{"formula": "L12-ordered Pt3Co", "case": "shear strain of +3.6% between the [110] and [001] directions", "xc": "TPSS", "magnetization M [μ_B/atom]": 0.72, "experiment": "unstrained Co0.25Pt0.75 (Pm-3m): saturation moment per atom = 0.7 μB"}
{"formula": "PtCd2O4", "sg": "Pbam, orthorhombic", "xc": "MACE-MPA-0 (machine-learned potential)", "GH [GPa]": 38.07, "E_VRH [GPa]": 102.7, "isotropic Poisson ratio (VRH)": 0.348, "polycrystalline longitudinal sound velocity [km/s]": 4.288, "transverse sound velocity vt of the polycrystalline aggregate [km/s]": 2.068, "θD from the mean sound velocity [K]": 295.2}
{"formula": "barium zirconium oxide", "sg": "I4/mcm, tetragonal", "xc": "DSH", "calculated band gap Eg [eV]": 6.01, "experiment": "BaZrO3 (perovskite, Pm-3m): band gap = 5.0 eV (powder, optical spectroscopy)"}
{"formula": "ordered AlAs0.6Sb0.4", "sg": "Imm2, orthorhombic", "case": "+3% isotropic strain within the (001) plane", "xc": "DFT (PBEsol)", "volume per atom [A^3/atom]": 26.0}
{"formula": "ordered Hf0.5Zr0.5GeO4", "sg": "Cm, monoclinic", "case": "at 10 GPa", "xc": "hybrid DFT (HSE06)", "volume per atom [A^3/atom]": 11.6}
{"formula": "AlGa3N3P", "sg": "R3m, rhombohedral", "case": "-1% isotropic strain within the (0001) plane", "xc": "M05", "calculated band gap Eg [eV]": 1.69}
{"formula": "LiAg3TiSe4", "sg": "P-43m", "xc": "DFT (PBEsol)", "lowest optical phonon frequency at Γ (imaginary shown as negative) [cm⁻¹]": 32.99, "orientationally averaged electronic relative permittivity εr,∞": 6.898, "orientationally averaged refractive index in the long-wavelength limit": 2.626, "double refraction (ne − no)": 0.000}
{"formula": "TiTaN2", "sg": "P-62m, hexagonal", "xc": "DFT (r2SCAN)", "volume per atom [A^3/atom]": 10.2}
{"formula": "AlGa2In3N6", "sg": "P3m1, trigonal", "xc": "DFT (r2SCAN)", "unit-cell parameter a [Å]": 3.344, "length of lattice vector c [Å]": 16.45, "crystal density [g/cm3]": 6.201, "mean distance to the closest neighbouring atom [Å]": 2.004}
{"formula": "SrTa2S5O", "sg": "Cm", "xc": "hybrid DFT (HSE06)", "remark": "doubtful: the cell and its end members may not have kept one structure", "excess enthalpy over a mechanical mixture of P-31m SrTa2O6 and P-31m SrTa2S6 [meV/atom]": -3.350}
{"formula": "ordered In0.8Ga0.2P0.2Sb0.8", "sg": "R3m, rhombohedral", "xc": "DFT (r2SCAN)", "crystal density [g/cm3]": 5.435, "mean distance to the closest neighbouring atom [Å]": 2.699, "unit-cell parameter a [Å]": 4.485, "length of lattice vector c [Å]": 55.08, "⟨d⟩ from the P site to its 4 NNs [Å]": 2.655}
{"formula": "Al2ZnMo", "sg": "I4/mmm, tetragonal", "xc": "DFT (PBEsol)", "remark": "doubtful", "electron-phonon resistivity at 300 K [micro-ohm cm]": 15.5}
{"formula": "RbTl2CO3F", "sg": "P21/m", "xc": "hybrid DFT (HSE06)", "remark": "doubtful: the cell and its end members may not have kept one structure", "excess enthalpy over a mechanical mixture of P63/m Tl3CO3F and P63/m Rb3CO3F [meV/atom]": -12.95}
{"formula": "GaMoOCl4", "sg": "C2, monoclinic", "xc": "r2SCAN+rVV10", "crystal density [g/cm3]": 3.385, "mean distance to the closest neighbouring atom [Å]": 2.234, "unit-cell parameter a [Å]": 11.93, "cell length b [Å]": 3.996, "length of lattice vector c [Å]": 7.000, "interaxial angle β in the conventional cell [°]": 107.9}
{"formula": "AlAuS2", "sg": "I-42d, tetragonal", "xc": "DFT (PBEsol)", "hole effective mass mh* harmonically averaged over directions [m_0]": 0.434}
{"formula": "ZrRhSb", "sg": "F-43m", "xc": "PBEsol+DMFT", "largest lasting magnetic moment of any d shell in the paramagnetic regime [Bohr magnetons]": 0.000, "maximum instantaneous local moment of a d shell [Bohr magnetons]": 1.170}